Benchmark for C12H14Cl4N4O2Pt (P-1)

### Volume
| source | value | notes |
|---|---|---|
| rVV10 | 11.01 Å³/atom | calculated |
| r2SCAN+D3(BJ) | 10.91 Å³/atom | calculated |
| r2SCAN+rVV10 | 10.78 Å³/atom | calculated |
| expt. | 11.25 Å³/atom | 173 K, diffraction |
| expt. | 11.39 Å³/atom | 173 K, diffraction |